DFT (r2SCAN) run on ZnHg₂MgS₄ (R3m) (remark: doubtful) finished: κl,avg (300 K) = 2.148 W m⁻¹ K⁻¹, c-axis κ_lat at room temperature = 0.995 W m⁻¹ K⁻¹, lattice thermal conductivity (κxx + κyy + κzz)/3 at room temperature with one isotope per element = 2.186 W m⁻¹ K⁻¹
PET-MAD-S 1.6+D3(BJ) (machine-learned potential) run on Ga₃In₂As₅ (I-4m2) finished: κl,avg (300 K) = 17.35 W m⁻¹ K⁻¹, in-plane (⊥ c) lattice thermal conductivity at room temperature = 19.90 W m⁻¹ K⁻¹, lattice thermal conductivity (κxx + κyy + κzz)/3 at room temperature with one isotope per element = 17.46 W m⁻¹ K⁻¹
DFT (r2SCAN) run on Bi₂Mg₂Ca (P-3m1) finished: κl,avg (300 K) = 4.687 W m⁻¹ K⁻¹, in-plane (⊥ c) lattice thermal conductivity at room temperature = 4.708 W m⁻¹ K⁻¹, c-axis κ_lat at room temperature = 4.644 W m⁻¹ K⁻¹, lattice thermal conductivity (κxx + κyy + κzz)/3 at room temperature with one isotope per element = 4.715 W m⁻¹ K⁻¹ [lab value: thermal conductivity 2.9 W/(m K) (polycrystal, 302 K, less the electrons' part), thermal conductivity 2.91 W/(m K) (polycrystal, 295 K, less the electrons' part, measured total less Wiedemann-Franz electronic part)]
PET-OMat-S (machine-learned potential) run on Zn₅MgO₆ (P3m1) finished: κl,avg (300 K) = 28.00 W m⁻¹ K⁻¹, in-plane (⊥ c) lattice thermal conductivity at room temperature = 29.80 W m⁻¹ K⁻¹, c-axis κ_lat at room temperature = 24.39 W m⁻¹ K⁻¹, lattice thermal conductivity (κxx + κyy + κzz)/3 at room temperature with one isotope per element = 30.26 W m⁻¹ K⁻¹
DFT (PBEsol) run on Cd3Mg2S5 (R3m) (remark: doubtful) finished: κl,avg (300 K) = 8.545 W m⁻¹ K⁻¹, in-plane (⊥ c) lattice thermal conductivity at room temperature = 10.35 W m⁻¹ K⁻¹, c-axis κ_lat at room temperature = 4.925 W m⁻¹ K⁻¹, lattice thermal conductivity (κxx + κyy + κzz)/3 at room temperature with one isotope per element = 8.820 W m⁻¹ K⁻¹
DFT (PBEsol) run on Be₂LiKAs₂ (P-3m1) (remark: doubtful: two programs disagree under PBEsol) finished: κl,avg (300 K) = 3.802 W m⁻¹ K⁻¹, in-plane (⊥ c) lattice thermal conductivity at room temperature = 5.335 W m⁻¹ K⁻¹, c-axis κ_lat at room temperature = 0.735 W m⁻¹ K⁻¹, lattice thermal conductivity (κxx + κyy + κzz)/3 at room temperature with one isotope per element = 3.816 W m⁻¹ K⁻¹
PET-OMAD-S (machine-learned potential) run on Al₃In₂As₅ (I-4m2) finished: κl,avg (300 K) = 14.34 W m⁻¹ K⁻¹, in-plane (⊥ c) lattice thermal conductivity at room temperature = 17.04 W m⁻¹ K⁻¹, lattice thermal conductivity (κxx + κyy + κzz)/3 at room temperature with one isotope per element = 14.36 W m⁻¹ K⁻¹
DFT (r2SCAN) run on NaAuO₂ (sodium aurate) (Cmcm) finished: κl,avg (300 K) = 6.382 W m⁻¹ K⁻¹, lattice thermal conductivity (κxx + κyy + κzz)/3 at room temperature with one isotope per element = 6.389 W m⁻¹ K⁻¹
PET-OMat-S (machine-learned potential) run on Al₂Ga₃N₅ (R3m) finished: κl,avg (300 K) = 108.8 W m⁻¹ K⁻¹, in-plane (⊥ c) lattice thermal conductivity at room temperature = 129.0 W m⁻¹ K⁻¹, lattice thermal conductivity (κxx + κyy + κzz)/3 at room temperature with one isotope per element = 118.0 W m⁻¹ K⁻¹ [lab value: Al0.4Ga0.6N (alloy, P63mc): thermal conductivity 25 W/(m K) (300 K, 0.7 um thick HVPE film on sapphire, 3-omega)]
DFT (r2SCAN) run on MgZnO2 (P4/nmm), at 1.5 GPa finished: κl,avg (300 K) = 15.95 W m⁻¹ K⁻¹, in-plane (⊥ c) lattice thermal conductivity at room temperature = 17.49 W m⁻¹ K⁻¹, c-axis κ_lat at room temperature = 12.86 W m⁻¹ K⁻¹, lattice thermal conductivity (κxx + κyy + κzz)/3 at room temperature with one isotope per element = 16.27 W m⁻¹ K⁻¹
PET-MAD-S 1.6+D3(BJ) (machine-learned potential) run on antifluorite disodium selenide finished: κl,avg (300 K) = 5.878 W m⁻¹ K⁻¹, lattice thermal conductivity (κxx + κyy + κzz)/3 at room temperature with one isotope per element = 5.964 W m⁻¹ K⁻¹
PET-OMAD-S (machine-learned potential) run on Al₂InP₃ (Imm2) finished: κl,avg (300 K) = 26.25 W m⁻¹ K⁻¹, lattice thermal conductivity (κxx + κyy + κzz)/3 at room temperature with one isotope per element = 26.30 W m⁻¹ K⁻¹
PET-OMAD-S+D3(BJ) (machine-learned potential) run on Be₂SSe (I-42d), -0.8% uniaxial strain along [100] finished: κl,avg (300 K) = 68.10 W m⁻¹ K⁻¹, in-plane (⊥ c) lattice thermal conductivity at room temperature = 67.63 W m⁻¹ K⁻¹, c-axis κ_lat at room temperature = 69.04 W m⁻¹ K⁻¹, lattice thermal conductivity (κxx + κyy + κzz)/3 at room temperature with one isotope per element = 89.49 W m⁻¹ K⁻¹
DFT (r2SCAN) run on Al₂GaScN₄ (Cmmm), at 16 GPa finished: κl,avg (300 K) = 27.27 W m⁻¹ K⁻¹, lattice thermal conductivity (κxx + κyy + κzz)/3 at room temperature with one isotope per element = 27.52 W m⁻¹ K⁻¹
DFT (r2SCAN) run on Al₂GaInSb₄ (P-4m2), at 2 GPa finished: κl,avg (300 K) = 19.00 W m⁻¹ K⁻¹, in-plane (⊥ c) lattice thermal conductivity at room temperature = 20.76 W m⁻¹ K⁻¹, c-axis κ_lat at room temperature = 15.47 W m⁻¹ K⁻¹, lattice thermal conductivity (κxx + κyy + κzz)/3 at room temperature with one isotope per element = 19.20 W m⁻¹ K⁻¹
PET-OMAD-S (machine-learned potential) run on ZrSe₂ (zirconium(IV) selenide) (P2₁/m) finished: κl,avg (300 K) = 5.701 W m⁻¹ K⁻¹, lattice thermal conductivity (κxx + κyy + κzz)/3 at room temperature with one isotope per element = 5.833 W m⁻¹ K⁻¹
PET-OMAD-S (machine-learned potential) run on Ga2PSb (Pmn21) finished: κl,avg (300 K) = 15.88 W m⁻¹ K⁻¹, lattice thermal conductivity (κxx + κyy + κzz)/3 at room temperature with one isotope per element = 16.23 W m⁻¹ K⁻¹
DFT (r2SCAN) run on Li₂Rb₂SSe (P4mm) finished: κl,avg (300 K) = 1.809 W m⁻¹ K⁻¹, in-plane (⊥ c) lattice thermal conductivity at room temperature = 2.081 W m⁻¹ K⁻¹, c-axis κ_lat at room temperature = 1.265 W m⁻¹ K⁻¹, lattice thermal conductivity (κxx + κyy + κzz)/3 at room temperature with one isotope per element = 1.825 W m⁻¹ K⁻¹
PET-OMAD-S+D3(BJ) (machine-learned potential) run on ZnCd₂STe₂ (I-4m2) finished: κl,avg (300 K) = 5.512 W m⁻¹ K⁻¹, in-plane (⊥ c) lattice thermal conductivity at room temperature = 6.030 W m⁻¹ K⁻¹, lattice thermal conductivity (κxx + κyy + κzz)/3 at room temperature with one isotope per element = 5.644 W m⁻¹ K⁻¹
PET-OMat-S+D3(BJ) (machine-learned potential) run on Al₅BN₆ (P31m), +1% uniaxial strain along [0001] finished: κl,avg (300 K) = 116.5 W m⁻¹ K⁻¹, in-plane (⊥ c) lattice thermal conductivity at room temperature = 112.8 W m⁻¹ K⁻¹, c-axis κ_lat at room temperature = 123.7 W m⁻¹ K⁻¹, lattice thermal conductivity (κxx + κyy + κzz)/3 at room temperature with one isotope per element = 117.1 W m⁻¹ K⁻¹
DFT (PBEsol) run on SnPbSi2O8 (Cmm2) (remark: doubtful: two programs disagree under PBEsol) finished: κl,avg (300 K) = 7.836 W m⁻¹ K⁻¹, lattice thermal conductivity (κxx + κyy + κzz)/3 at room temperature with one isotope per element = 7.890 W m⁻¹ K⁻¹
PET-OMat-S (machine-learned potential) run on BiIn₄Sb₃ (P-43m) finished: κl,avg (300 K) = 4.385 W m⁻¹ K⁻¹, lattice thermal conductivity (κxx + κyy + κzz)/3 at room temperature with one isotope per element = 4.390 W m⁻¹ K⁻¹
PET-MAD-S 1.6 (machine-learned potential) run on chalcopyrite copper aluminium disulphide, at 2 GPa finished: κl,avg (300 K) = 5.785 W m⁻¹ K⁻¹, in-plane (⊥ c) lattice thermal conductivity at room temperature = 5.801 W m⁻¹ K⁻¹, c-axis κ_lat at room temperature = 5.753 W m⁻¹ K⁻¹, lattice thermal conductivity (κxx + κyy + κzz)/3 at room temperature with one isotope per element = 5.809 W m⁻¹ K⁻¹
PET-MAD-S 1.6+D3(BJ) (machine-learned potential) run on Zn₇CdO₈ (P3m1) finished: κl,avg (300 K) = 18.05 W m⁻¹ K⁻¹, in-plane (⊥ c) lattice thermal conductivity at room temperature = 22.59 W m⁻¹ K⁻¹, c-axis κ_lat at room temperature = 8.970 W m⁻¹ K⁻¹, lattice thermal conductivity (κxx + κyy + κzz)/3 at room temperature with one isotope per element = 19.73 W m⁻¹ K⁻¹
DFT (PBEsol) run on fluorite cadmium difluoride (remark: doubtful: two programs disagree under PBEsol) finished: κl,avg (300 K) = 4.154 W m⁻¹ K⁻¹, lattice thermal conductivity (κxx + κyy + κzz)/3 at room temperature with one isotope per element = 4.165 W m⁻¹ K⁻¹ [lab value: thermal conductivity 4.3 W/(m K) (300 K)]
PET-OMat-S (machine-learned potential) run on Au₂SrO₄ (I4₁/a) finished: κl,avg (300 K) = 10.73 W m⁻¹ K⁻¹, in-plane (⊥ c) lattice thermal conductivity at room temperature = 10.09 W m⁻¹ K⁻¹, c-axis κ_lat at room temperature = 12.01 W m⁻¹ K⁻¹, lattice thermal conductivity (κxx + κyy + κzz)/3 at room temperature with one isotope per element = 10.75 W m⁻¹ K⁻¹
DFT (PBEsol) run on Cd₂CaSb₂ (P-3m1), at 2 GPa (remark: doubtful) finished: κl,avg (300 K) = 2.170 W m⁻¹ K⁻¹, in-plane (⊥ c) lattice thermal conductivity at room temperature = 2.248 W m⁻¹ K⁻¹, c-axis κ_lat at room temperature = 2.014 W m⁻¹ K⁻¹, lattice thermal conductivity (κxx + κyy + κzz)/3 at room temperature with one isotope per element = 2.180 W m⁻¹ K⁻¹ [lab value: Cd2CaSb2 (P-3m1) at ambient pressure: thermal conductivity 1.06 W/(m K) (295 K, less the electrons' part, measured total less a negligible Wiedemann-Franz part)]
PET-MAD-S 1.6 (machine-learned potential) run on HfZrO₄ (hafnium zirconate) (P2₁/c) finished: κl,avg (300 K) = 14.13 W m⁻¹ K⁻¹, lattice thermal conductivity (κxx + κyy + κzz)/3 at room temperature with one isotope per element = 14.24 W m⁻¹ K⁻¹
PET-OMat-S (machine-learned potential) run on Ag₂BaGeS₄ (I222) finished: κl,avg (300 K) = 0.517 W m⁻¹ K⁻¹, lattice thermal conductivity (κxx + κyy + κzz)/3 at room temperature with one isotope per element = 0.519 W m⁻¹ K⁻¹
DFT (r2SCAN) run on Ga₄AsN₃ (P-43m) (remark: metallic, and in good metals electrons carry most of the heat; the lattice part leaves out scattering by electrons, so may be too high) finished: κl,avg (300 K) = 34.05 W m⁻¹ K⁻¹, lattice thermal conductivity (κxx + κyy + κzz)/3 at room temperature with one isotope per element = 35.05 W m⁻¹ K⁻¹
PET-OMat-S (machine-learned potential) run on rhombohedral tetraaluminium tricarbide finished: κl,avg (300 K) = 23.38 W m⁻¹ K⁻¹, in-plane (⊥ c) lattice thermal conductivity at room temperature = 24.28 W m⁻¹ K⁻¹, c-axis κ_lat at room temperature = 21.56 W m⁻¹ K⁻¹, lattice thermal conductivity (κxx + κyy + κzz)/3 at room temperature with one isotope per element = 23.43 W m⁻¹ K⁻¹
PET-OMat-S (machine-learned potential) run on Al₆PAs₅ (P-4m2), at 4 GPa finished: κl,avg (300 K) = 45.23 W m⁻¹ K⁻¹, in-plane (⊥ c) lattice thermal conductivity at room temperature = 48.89 W m⁻¹ K⁻¹, c-axis κ_lat at room temperature = 37.90 W m⁻¹ K⁻¹, lattice thermal conductivity (κxx + κyy + κzz)/3 at room temperature with one isotope per element = 45.23 W m⁻¹ K⁻¹